First-principles data

In6PAs3Sb2 in P3m1 by PET-OMat-S (machine-learned potential) => bulk modulus 52 GPa
TaNb5As3P3 in Cm by MACE-MPA-0 (machine-learned potential) => bulk modulus 199 GPa
In$_{3}$PAsSb(11$\bar{2}$0) in P3m1, 8.9 Å thick film by PBE+D3(BJ) => ionization energy 4.86 eV
PtSSe, As substituting for S ($\mathrm{As_{S}}$) in a sheet, As doping level: 25% by DFT-PBEsol => density of states within about 0.4 eV of the Fermi level 0.448 states/eV per atom
2H-CuScO2 in P63/mmc, (11-20) surface, 8.0 Å film by DFT-PBE => ionization energy 4.19 eV
RuNiGe$_{4}$(11$\bar{2}$0) in R$\bar{3}$m, 6.1 Å thick film by DFT-r2SCAN (remark: doubtful: it includes the strain energy of another functional's geometry) => surface energy 1.02 J/m2
ZnGeP$_{2}$ in P$\bar{4}$m2, Si substituting for P ($\mathrm{Si_{P}}$), sublattice concentration 1/16 by DFT-PBEsol => lattice constant a 3.807 Å, lattice constant c 5.467 Å, mean distance from the doped site to its 4 nearest neighbours 2.365 Å, change in volume per atom 0.379 %
La$_{3}$Ag$_{2}$Au$_{2}$Sn$_{4}$ in Imm2 by r²SCAN+SOC => density of states within about 0.4 eV of the Fermi level 0.260 states/eV per atom
RuSn$_{2}$ in I4/mcm, As substituting for Sn ($\mathrm{As_{Sn}}$), As doping level: 25% by LAK => density of states within about 0.4 eV of the Fermi level 0.444 states/eV per atom
TiPtSTe$_{3}$ in Pm by DFT (LDA) => density of states within about 0.4 eV of the Fermi level 0.293 states/eV per atom
Pt3Se4Te2 in P3m1, sheet, 2 layers by rev-vdW-DF2 => density of states within about 0.2 eV of the Fermi level 0.305 states/eV per atom
Hf$_{3}$TiC$_{4}$ in P4/mmm by PET-MAD-S 1.6 (machine-learned potential) => volume 12.0 Å³/atom
ScAlTa$_{2}$O$_{8}$ in Imm2, F substituting for O ($\mathrm{F_{O}}$) (site 1 of 4), sublattice concentration 1/24 by RPBE (remark: doubtful: it includes the strain energy of another functional's geometry) => substitution energy 0.65 eV
Bi$_{3}$AlO$_{6}$ in R3 by PBE0@PBE => calculated band gap 4.02 eV
theta-Al$_{2}$O$_{3}$(100), 11.6 Å thick film by HSE06@PBE => ionization energy 8.25 eV
Y$_{2}$Al$_{2}$GeSi in C2/m, As substituting for Ge ($\mathrm{As_{Ge}}$), As doping level: 16.7% by DFT-PBE => lattice constant a 15.48 Å, lattice constant b 4.045 Å, lattice constant c 10.38 Å, mean distance from the doped site to its 9 nearest neighbours 2.896 Å, change in volume per atom -0.039 %
Mn$_{2}$SO$_{3}$ in Pmc2$_{1}$ by DFT-PBEsol => energy of formation -1.34 eV/atom
Mg$_{2}$Zn$_{3}$S$_{5}$ in R3m, In substituting for Mg ($\mathrm{In_{Mg}}$) (site 2 of 2), sublattice concentration 1/8 by DFT-r2SCAN (remark: doubtful: the moment doesn't fit the electron count, so bands are partly filled on this k-mesh) => net spin moment of the cell 0.778 μB, largest spin moment on one atom 0.147 μB
LiSbO3 in R-3 by DFT-PBE => density 4.946 g/cm³, mean distance to the nearest neighbour 2.020 Å, lattice constant a 5.274 Å, lattice constant c 14.78 Å, mean distance from Sb to its 6 nearest neighbours 2.023 Å; vs measured: c = 14.57 Å (powder)
YNbO$_{4}$(100) in P2$_{1}$, 10.2 Å thick film by DFT-PBEsol => mean distance to the nearest neighbour 1.987 Å, distance between the film's outermost nuclei 9.596 Å, shortest distance between two atoms 1.818 Å
YCl in R$\bar{3}$m, two-dimensional crystal, 1 monolayer by DFT (LDA) => density of states within about 0.2 eV of the Fermi level 1.499 states/eV per atom
Fe2Si in P-3m1, (10-10) surface, 10.2 Å film by DFT-PBE => mean distance to the nearest neighbour 2.370 Å, distance between the film's outermost nuclei 9.131 Å, shortest distance between two atoms 2.346 Å
2H-WSe$_{2}$, neutral W vacancy defect ($\mathrm{v_{W}}$), selenium-rich, 24 atoms/cell by PBE+D3(BJ) => defect formation energy 3.18 eV
monoclinic InGaO$_{3}$(001) in C2/m, 11.8 Å thick film by HSE06@PBE => calculated band gap 2.15 eV; vs measured: bulk InGaO3 (β-Ga2O3 type, C2/m): band gap 3.3 eV (approximate)